Relaxed structures from a DFT study of 2H-MoS2 (P63/mmc) with I on 2.08% of the S sites (7.7×10²⁰ cm⁻³); bulk layered crystal, periodic array of neutral dopants, at the undoped r2SCAN+rVV10 lattice

They can include metastable forms, forms that only their symmetry keeps from distorting, and reference structures, such as a clean host or a free molecule. Many lattices were held, and may come from another functional.

A doped cell (1 I, 24 Mo and 47 S atoms, net moment 0.6 μB), relaxed in r2SCAN+rVV10 on the undoped crystal's lattice:
72
Lattice="0 10.9923 0 -9.5196 5.4962 0 0 0 12.4361" pbc="T T T"
S -3.177 3.662 1.521
S 0 3.662 1.517
S -7.931 6.407 1.517
S -4.756 6.407 1.524
S -1.588 6.411 1.524
S -6.342 9.158 1.521
S -3.175 9.153 1.524
S 0 9.152 1.521
S -7.932 11.908 1.524
S -4.763 11.904 1.524
S -1.588 11.903 1.517
S -6.344 14.649 1.524
Mo 0 1.828 3.075
Mo -4.761 4.577 3.084
Mo -1.591 4.579 3.076
Mo -6.342 7.326 3.076
Mo -3.173 7.324 3.085
Mo 0 7.323 3.084
Mo -7.928 10.075 3.076
Mo -4.758 10.073 3.085
Mo -1.587 10.067 3.076
Mo -6.346 12.82 3.085
Mo -3.178 12.823 3.076
Mo -7.933 15.563 3.076
S -3.173 3.66 4.641
S 0 3.674 4.621
S -7.921 6.401 4.621
S -4.76 6.41 4.643
S -1.588 6.407 4.643
S -6.347 9.156 4.641
S -3.171 9.155 4.644
S 0 9.156 4.641
S -7.931 11.903 4.643
S -4.759 11.906 4.644
S -1.598 11.897 4.621
S -6.348 14.652 4.643
I -9.516 7.329 7.348
S -4.749 4.578 7.81
S -1.602 4.622 7.8
S -6.297 7.326 7.8
S -3.169 7.33 7.81
S -1.609 10.041 7.801
S -7.911 10.118 7.801
S -4.763 10.073 7.81
S -9.516 12.834 7.81
S -6.342 12.826 7.81
S -3.214 12.822 7.801
S -7.903 15.537 7.801
Mo -6.335 3.659 9.372
Mo -3.163 3.662 9.362
Mo -7.874 6.382 9.351
Mo -4.746 6.41 9.372
Mo -1.584 6.424 9.372
Mo -9.516 9.225 9.351
Mo -6.349 9.158 9.362
Mo -3.178 9.155 9.373
Mo -7.927 11.92 9.372
Mo -4.766 11.906 9.372
Mo -1.638 11.878 9.352
Mo -9.516 14.665 9.363
S -9.516 7.33 10.832
S -7.922 4.582 10.926
S -4.745 4.575 10.928
S -1.579 4.587 10.926
S -6.34 7.323 10.926
S -3.169 7.329 10.937
S -7.933 10.083 10.926
S -4.767 10.071 10.928
S -1.59 10.078 10.926
S -9.516 12.838 10.928
S -6.343 12.826 10.937
S -3.173 12.82 10.926
